Simulation summary

At the DFT (PBE) level, In2PAs [R3m] (+1.2% biaxial strain in the (0001) plane) shows a calculated electronic band gap of 0.00 eV.

At the DFT (PBEsol) level, bütschliite K2CaC2O6 (+4.5% uniaxial strain along [1-100], other dimensions held) shows a calculated electronic band gap of 4.24 eV.

According to DFT (PBE), NiCu5 [C2/m] (-1.5% biaxial strain in the (001) plane) has a calculated electronic band gap of 0.00 eV.

At the HSEsol level, WGe3O8 [C2] shows a calculated electronic band gap of 2.17 eV.

According to optB86b-vdW, MgSn2ZnO4 [P4/nmm] (at 1 GPa) has a calculated electronic band gap of 1.40 eV.

According to HSE06@PBE, ZrSnHf2Si4O16 [Immm] (-3.6% biaxial strain in the (001) plane) has a calculated electronic band gap of 4.31 eV.

Measurements on GaSb (F-43m) find a band gap of 0.73 eV (zincblende, 300 K). At the DFT (PBEsol) level, zinc blende GaSb [F-43m] (remark: doubtful: the gap is so narrow that the bands may be crossed or inverted) shows a calculated electronic band gap of 0.02 eV.

Experimentally, S (orthorhombic, Fddd) has a band gap of 2.6 eV. At the r2SCAN+D4 level, S [P3121] shows a calculated electronic band gap of 2.20 eV.

According to vdW-DF-C09, GaBNSb [Pmm2] has a calculated electronic band gap of 0.00 eV.

Experimentally, unstrained InP (cubic (-43m), F-43m) has a band gap of 1.35 eV. At the HSE06@PBE level, zinc blende InP [F-43m] (-1.5% biaxial strain in the (001) plane) shows a calculated electronic band gap of 1.15 eV.

At the HSE06@PBE level, GaAlBN3 [P3m1] (at 4.5 GPa) shows a calculated electronic band gap of 4.74 eV.

When unstrained SrS (Fm-3m) is measured, the band gap is 4.1 eV (298 K). According to HSE06@PBE, SrS [Fm-3m] (on the lattice of SrSe) has a calculated electronic band gap of 3.74 eV.

At the HSE06@PBE level, ordered Cd0.5Zn0.5S [Ima2] (-4.5% biaxial strain in the (100) plane) shows a calculated electronic band gap of 2.39 eV.

At the DFT (PBE) level, BaZr3O6 [P4/mmm] shows a calculated electronic band gap of 0.00 eV.

According to DFT (PBEsol), CoCuAl2 [P2/m] has a calculated electronic band gap of 0.00 eV.

According to DFT (r2SCAN), TiMoHf2 [Fm-3m] has a calculated electronic band gap of 0.00 eV.

At the AM05 level, MoWO6 [P4mm] (remark: doubtful: the gap is so narrow that the bands may be crossed or inverted) shows a calculated electronic band gap of 0.13 eV.

According to DFT-LDA, TaNbW5Mo [R3m] has a calculated electronic band gap of 0.00 eV.

At the DFT (PBEsol) level, AlW [P3m1] shows a calculated electronic band gap of 0.00 eV.

In experiments on WSSe (P3m1), the optical gap is 1.9 eV (film, 1 layer, 0 K, photoluminescence). At the optB88-vdW level, WSSe [P-3m1] (P-3m1 order with 10% unlike pairs) shows a calculated electronic band gap of 0.82 eV.

In experiments on unstrained TiSi (Pnma), the band gap is 0 eV (metallic, no gap). According to vdW-DF-C09, B27 TiSi (+2.4% uniaxial strain along [001], other dimensions held) has a calculated electronic band gap of 0.00 eV.

At the DFT (PBEsol) level, AgPt3Au2 [C2] (+1.6% biaxial strain in the (001) plane, other dimensions held) shows a calculated electronic band gap of 0.00 eV.

At the PBEsol+U level, Zr3GeO8 [P-43m] shows a calculated electronic band gap of 3.98 eV.

According to r2SCAN+rVV10, Be3CoO4 [I-42m] has a calculated electronic band gap of 1.69 eV.